| formula | symmetry | system | theory | remark | result | expt. |
|---|---|---|---|---|---|---|
| zinc-blende CdS | - | applied [110]–[001] shear of +3% | Stillinger-Weber (force field) | - | strain energy E_s 3.248 meV atom⁻¹; shearing stress 1.395 GPa | - |
| orthorhombic SnAu2Y2 | Immm, #71 | - | r²SCAN | - | D_calc 9.687 g/cm³; mean nearest-neighbour (NN) spacing 2.898 angstrom; a-axis lattice constant 4.283 angstrom; lattice constant b 6.439 angstrom; lattice parameter c 8.585 angstrom; average Au-site bond length (10 nearest neighbors) 3.074 angstrom | - |
| monoclinic InScN2 | C2/m, #12 | - | rVV10 | - | calculated band-gap energy 1.5 eV | - |
| rhombohedral InCa2CsCl6 | R3, #146 | - | LDA | - | formation energy -2.2 eV atom⁻¹ | - |
| NiAl2 | Fm-3m | - | HISS | - | cell volume per atom 15 Å^3/atom | - |
| tetragonal ZnIrNb2 | P4/mmm, #123 | - | HSE06 | - | calculated band-gap energy 0.0 eV | - |
| Fe3Al | Fm-3m | +2% biaxial strain in the (001) plane, other dimensions held | HSE12s | - | calculated band-gap energy 0.0 eV | unstrained Fe3Al (Fm-3m): band gap = 0 eV (metallic, no gap) |
| trigonal AlGaTeS | P3m1, #156 | -0.8% biaxial strain parallel to (0001) | DD-r2SCANH | - | calculated band-gap energy 1.7 eV | - |
| ScNi4Ga | F-43m | - | N12 | - | cell volume per atom 12 Å^3/atom | - |
| tetragonal ZnPd2Ti | I4/mmm, #139 | - | PET-OMAD-S (machine-learned potential) | - | formation energy -0.6 eV atom⁻¹ | - |
| monoclinic InSbO4 | P21/c, #14 | - | PBEsol | - | calculated band-gap energy 0.9 eV | - |
| tetragonal Al2Au2Y | I4/mmm, #139 | - | PBEsol | - | lowest optical-branch frequency at the BZ center (negative for an imaginary mode) 69.60 cm^-1; phonon-induced electrical resistivity parallel to the basal plane at 300 K 15.43 μΩ-cm; c-axis resistivity due to electron-phonon scattering at 300 K 21.42 μΩ-cm; λ 0.537; electron mean free path at 300 K 6.737 nm | - |
| CaMgSe2 | R-3m | - | PBEsol | - | electron band mass 0.41 mₑ | - |
| SrCaSn2Te4 | P2/m | - | vdW-DF2 | - | reciprocal of the direction-averaged inverse hole effective mass 0.284 mₑ | - |
| Sr3Zn2O5 | Immm | - | vdW-DF2 | - | cell volume per atom 16 Å^3/atom | - |
| rhombohedral AgSr2As | R-3m, #166 | - | r²SCAN | - | reciprocal of the direction-averaged inverse hole effective mass 1.461 mₑ | - |
| tetragonal PbTiO3 | P4mm | +2.4% shear strain between [100] and [001] | AK13 | - | calculated minimum direct band gap 2.978 eV | - |
| tetragonal MgC2 | P42/mnm, #136 | - | PBEsol | - | calculated band-gap energy 2.3 eV | - |
| Co2AlSi2 | P-3m1 | +0.75% biaxial strain in the (10-10) plane | PBEsol | - | DOS near E_F (about ±0.2 eV) 0.294 states/eV per atom; strain energy E_s 1.777 meV atom⁻¹; direction-averaged in-plane stress σ_ip (positive for tension) 3.101 GPa | - |
| trigonal MgGeN2 | P3m1, #156 | - | AM05 | without LO-TO splitting | maximum zone-center phonon frequency (no LO-TO splitting) 821 cm^-1 | - |
| tetragonal Ru2ZrN3 | P4/mmm, #123 | - | WC | - | DOS near E_F (about ±0.4 eV) 0.930 states/eV per atom; spin polarization ratio near the Fermi energy -3.94 %; largest local magnetic moment (spin contribution) 0.527 μ_B | - |
| wurtzite CdSe | P63mc | +2% biaxial strain in the (10-10) plane | HSEsol | - | cell volume per atom 28 Å^3/atom | unstrained CdSe (P63mc): volume = 28.05 Å³/atom (diffraction) |
| orthorhombic Ir4Ti3Hf | Imm2, #44 | - | PET-OMat-S (machine-learned potential) | - | formation energy -0.9 eV atom⁻¹ | - |
| Mg6SSe2Te3 | Pm | +2.4% biaxial strain in the (100) plane | LDA | - | strain energy E_s 6.193 meV atom⁻¹; direction-averaged in-plane stress σ_ip (positive for tension) 1.450 GPa | - |
| Ca2ScNbO6 | Fm-3m | - | BEEF-vdW | - | lowest optical-branch frequency at the BZ center (negative for an imaginary mode) -216.1 cm^-1 | - |
| tetragonal NiFeHfSi2 | I-4m2, #119 | -2.4% strain along the [001] axis, no transverse cell relaxation | PET-OMat-S (machine-learned potential) | without LO-TO splitting | maximum zone-center phonon frequency (no LO-TO splitting) 542 cm^-1 | - |
| rhombohedral HgCd3SeTe3 | R3m, #160 | - | HSE06 | - | calculated minimum direct band gap 0.821 eV | - |
| triclinic Ta2La4Na2S11O | P1, #1 | external pressure of 4.5 GPa | r²SCAN | - | d_max from La to its first coordination shell 3.198 angstrom; change in cell volume -7.047 % | - |
| rhombohedral AlCl3 | R-3c, #167 | - | HSE06 | - | calculated band-gap energy 4.7 eV | - |
| orthorhombic Zn4HgSe3Te2 | Imm2, #44 | - | r²SCAN | - | calculated band-gap energy 0.8 eV | - |
| rhombohedral BiInRb2Cl6 | R3, #146 | - | r²SCAN | - | electron band mass 0.91 mₑ | - |
| LaAlOTe2 | Pca21 | - | MACE-MPA-0 (machine-learned potential) | - | bulk modulus K 42 GPa | - |